Al2In3AsSb4 (R3m) was studied in HSE06 hybrid DFT, where its calculated lowest direct band-gap energy E_dir equals 0.341 eV and its hole effective mass mh* harmonically averaged over directions equals 0.102 m_e.
Within HSE06 hybrid DFT, PbB2ZrS3O3 (P1) is found to have a ΔEf of -1.70 eV per atom.
Within optB88-vdW, Pb2Ba2SbSe2Br (I4/mmm) is found to have an average volume per atom of 37.2 Å3/atom.
Within HSE06 hybrid DFT, Zn3MgNa2K2P4 (Fmm2) is found to have a calculated energy band gap of 1.63 eV.
K2CN2 (potassium carbodiimide) (C2/m) was studied in rVV10 (remark: doubtful: it includes the strain energy of another functional's geometry), where its ΔEf equals -0.62 eV per atom.
SrMoO3 (strontium molybdate(IV)) (C2/m) was studied in HISS, where its density of states within about 0.4 eV of the Fermi energy equals 0.292 states/eV per atom.
Within rev-vdW-DF2, MoZrHfTe6 (P3m1) is found to have a ΔEf of -0.56 eV per atom.
AlAsO4 (aluminium arsenate) (F-43m) was studied in PET-OMat-S (machine-learned potential), where its average volume per atom equals 20.6 Å3/atom. Measurements on AlAsO4 (P3121) find a volume of 13.66 Å³/atom (diffraction).
Within HSE06 hybrid DFT, Pt10RhIr (C2/m) (+3% biaxial strain in the (001) plane) (remark: doubtful) is found to have a strain energy of 14.90 meV per atom.
IrPS (P2_13) (+3.6% uniaxial strain along [001]) was studied in evGW0@r2SCAN, where its calculated energy band gap equals 2.27 eV.
Mg3STe2 (Imm2) was studied in HISS+SOC, where its calculated lowest direct band-gap energy E_dir equals 3.183 eV.
LaLuPt2 (Amm2) was studied in optB86b-vdW, where its density of states within about 0.2 eV of the Fermi energy equals 0.604 states/eV per atom and its mean magnitude of the group velocity on the Fermi surface equals 4.851 10⁵ m/s.
RuPbTeO6 (P312) was studied in r2SCAN+SOC, where its magnetic moment per atom equals 0.22 μB per atom.
Within r2SCAN meta-GGA, SiGe7 (P-4m2) (-3% uniaxial strain along [110], other dimensions held) is found to have a min. optical phonon freq. at Γ (imag. as negative) of 73.76 cm-1.
Within TM, PtNO2F6 (Cmmm) (at 3 GPa) is found to have a magnetic moment per atom of 0.10 μB per atom.
NaYO2 (sodium yttrium oxide) (I4_1/amd) was studied in PET-OMat-S (machine-learned potential), where its average volume per atom equals 13.8 Å3/atom. Experimentally, NaYO2 (C2/c) has a volume of 13.62 Å³/atom (diffraction).
Within r2SCAN meta-GGA, BeBa2As2 (Cmc2_1) is found to have an average volume per atom of 30.8 Å3/atom.
Within r2SCAN+D3(BJ), 1T-TiSe2 (P-3m1) (+2.4% uniaxial strain along [11-20]) is found to have a unit-cell edge length a of 3.543 angstrom, a unit cell dimension c of 5.994 angstrom, a theoretical density of 5.171 g/cc, an average distance from each atom to its closest neighbor of 2.539 angstrom, a shortest Ti–neighbor distance in the first coordination shell of 2.539 angstrom and a maximum distance from Ti to its first-shell neighbors of 2.560 angstrom. As measured, unstrained TiSe2 (C6 (CdI2 type), P-3m1) has a = 3.537, c = 6 Å (298 K). As measured, unstrained TiSe2 (hexagonal, P-3m1) has a density of 5.26 g/cm³.
Pt2SrBaGe6 (Amm2) was studied in GGA-PBEsol, where its bulk modulus B equals 88 GPa.
Within GW (G0W0 from r2SCAN), AuCN (P6mm) is found to have a calculated lowest direct band-gap energy E_dir of 2.297 eV.
Within DFT-LDA, Ag3AuCa (I4mm) is found to have a calculated energy band gap of 0.00 eV.
Within GGA-PBEsol, AgLiPd2Ti2 (Amm2) is found to have a ΔEf of -0.33 eV per atom.
Within HSE06+BSE, Al2GaN3 (Cmc2_1) is found to have an index of refraction n at a wavelength of 589 nm accounting for electron-hole attraction of 2.220. When Al2GaN3 (alloy, P63mc) is measured, the refractive index is 2.176 (film, in the basal plane, prism coupling at 632.8 nm).
Within GGA-PBEsol, GaIr (P6_3/mmc) is found to have a ΔEf of -0.13 eV per atom. In experiments on GaIr (Pm-3m), the formation enthalpy is -86.6 kJ/mol (298 K, direct synthesis calorimetry).
MoN2 (P-6m2) (-2% biaxial strain in the (0001) plane) was studied in SCAN, where its calculated lowest direct band-gap energy E_dir equals 1.355 eV.
monoclinic copper germanium sulfide (+1% biaxial strain in the (010) plane) was studied in GGA-PBEsol, where its min. optical phonon freq. at Γ (imag. as negative) equals 67.58 cm-1.
ZnNa2GeTe4 (I-4) was studied in PBEsol+D3(BJ) (remark: doubtful: it includes the strain energy of another functional's geometry), where its ΔEf equals -0.35 eV per atom.
Al5Ag3 (Amm2) was studied in MACE-MPA-0 (machine-learned potential), where its Hill-averaged shear modulus GH equals 21.73 GPa, its VRH Young's modulus equals 59.75 GPa, its polycrystalline Poisson's ratio ν (Hill average) equals 0.374, its polycrystalline P-wave velocity equals 4.363 km/s, its polycrystalline shear wave velocity equals 1.954 km/s and its θD from the mean sound velocity equals 256.7 K.
Within r2SCAN meta-GGA, Li5BrI4 (I4/mmm) is found to have a theoretical density of 3.956 g/cc, an average distance from each atom to its closest neighbor of 2.848 angstrom, a unit-cell edge length a of 4.195 angstrom, a unit cell dimension c of 29.68 angstrom and an avg. NN distance at the Li site (6 neighbors) of 2.969 angstrom.
Hg3PtSn8 (Pm-3m) was studied in HSE06 hybrid DFT (remark: doubtful), where its density of states within about 0.4 eV of the Fermi energy equals 0.502 states/eV per atom.
Mn2N (dimanganese nitride) (P6_3/mmc) (+2.4% biaxial strain in the (0001) plane) was studied in GGA-PBEsol, where its average volume per atom equals 8.8 Å3/atom.
MnTe (Cmc21) (+1.2% biaxial strain in the (100) plane) was studied in r2SCAN meta-GGA, where its magnetic moment per atom equals 0.00 μB per atom.